Simulation summary

Within PW91, PdNi₆In₅ [Imm2] ((001) in-plane biaxial strain of +1%) is found to have a density of states within about 0.4 eV of the Fermi level of 0.609 states/eV per atom. AgHV₂O₆ [R3] was studied in DFT-PBEsol, where its lattice constant a equals 4.778 Å, its lattice constant c equals 15.80 Å, its density equals 4.891 g/cm³ and its mean distance to the nearest neighbour equals 1.694 Å. Ti₄MoN₅ [R3̄m] was studied in MACE-MPA-0 (machine-learned potential), where its volume equals 9.7 Å³/atom. As measured, unstrained AlP (zincblende, F-43m) has a zone-centre TO phonon of 439.4 cm⁻¹ (single crystal). zinc-blende AlP (+1.2% uniaxial deformation along [110]) was studied in DFT-r2SCAN (remark: without LO-TO splitting), where its highest zone-center phonon frequency equals 438 cm-1. Experiment gives unstrained LuIr (Pm-3m) a volume of 18.46 Å³/atom (diffraction). Within MS2, CsCl-type LuIr ((001) in-plane biaxial strain of +1%) is found to have a volume of 18.3 Å³/atom. Within DFT-PBEsol, Ba₃ZnP₂Se [P4/mmm] (remark: doubtful: it includes the strain energy of another functional's geometry) is found to have a formation energy of -1.15 eV/atom. Within DFT-PBEsol, Mn₂FePtZn₄ [Pmmm] is found to have a net magnetic moment of 1.05 μB/atom. VSiO4 [I41md] was studied in DFT-PBEsol, where its largest spin moment on one atom equals 0.996 μB. Within SevenNet-l3i5 (machine-learned potential), FeNi₃Si₄ [R3] is found to have a bulk modulus of 210 GPa. SnO2 [P42/nmc] (on the lattice of ZrO2) was studied in DFT-PBE, where its lowest optical phonon at the zone centre (negative if imaginary) equals 65.96 cm⁻¹. Within DFT-PBE, ZnCd₃S₄ [Amm2] (ordered, space group Ima2) is found to have a volume of 24.5 Å³/atom. BiSbSeTe2 [R3m] was studied in HSE06@PBE (remark: doubtful: the gap is so narrow that the bands may be crossed or inverted), where its calculated band gap equals 0.02 eV. LiZnSb [P6₃mc] (+1.2% uniaxial deformation along [010]) was studied in DFT (LDA) (remark: doubtful), where its mean electron effective mass equals 0.13 m_e. Experiment gives LaN (Fm-3m) a volume of 18.50 Å³/atom (diffraction). Within PET-OMAD-S (machine-learned potential), rock-salt LaN [Fm-3m] is found to have a volume of 18.5 Å³/atom. Cd3Zn3S5Se [P3m1] was studied in PET-OMat-S (machine-learned potential), where its shear modulus (Hill average) equals 22.96 GPa, its Young's modulus (Hill average) equals 60.72 GPa, its elastic constant C11 equals 86.33 GPa, its elastic constant C12 equals 43.09 GPa, its elastic constant C13 equals 36.54 GPa and its elastic constant C33 equals 108.0 GPa. ThRu₃Si₂ [P6/mmm] ((112̄0) in-plane biaxial strain of +2%) was studied in DFT-r2SCAN, where its density of states within about 0.2 eV of the Fermi level equals 0.642 states/eV per atom and its mean in-plane stress, positive in tension equals 6.905 GPa.